Computed values

Task: estimate the r2SCAN+U result for MgMn2MoO6 [R3].
Answer: average volume per atom 11.1 Å³ per atom

Q: What does DFT-r2SCAN give for BaSnRuO5 [R-3m]?
A: The average volume per atom is 12.8 Å³ per atom.

Task: estimate the DFT-r2SCAN result for VCr2C2 [Cmcm] (spin-restricted).
Answer: average volume per atom 9.1 Å³ per atom
Measurements on VCr2C2 (Cmcm) find a volume of 9.27 Å³/atom (diffraction).

Q: What does r2SCAN+rVV10 give for NaAlBi2 [P-42_1m] (spin-restricted)?
A: The average volume per atom is 35.4 Å³ per atom.

Q: What does DFT-r2SCAN give for Ti9PbSi2C6 [P6_3/mcm]?
A: The average volume per atom is 12.6 Å³ per atom.

Task: estimate the r2SCAN+U result for LaCo2AlO5 [P1].
Answer: average volume per atom 10.5 Å³ per atom

Task: estimate the r2SCAN+rVV10 result for lithium bismuthate [Pccn].
Answer: average volume per atom 11.6 Å³ per atom

Task: estimate the r2SCAN+rVV10 result for BiRh3S6 [Pca2_1].
Answer: average volume per atom 18.2 Å³ per atom